We ran OFR2 on LuNi (Pnma) and found that its ΔH_f is -0.48 eV per atom. In experiments on it, the formation enthalpy is -95 kJ/mol (give or take 0.023, by high-temperature direct synthesis calorimetry).
We ran optB86b-vdW on ZrCl3 (P63/mcm) and found that its volume is 26.2 Å³/atom. Experiment gives ZrCl3 (C2/m) a volume of 40.84 Å³/atom (diffraction).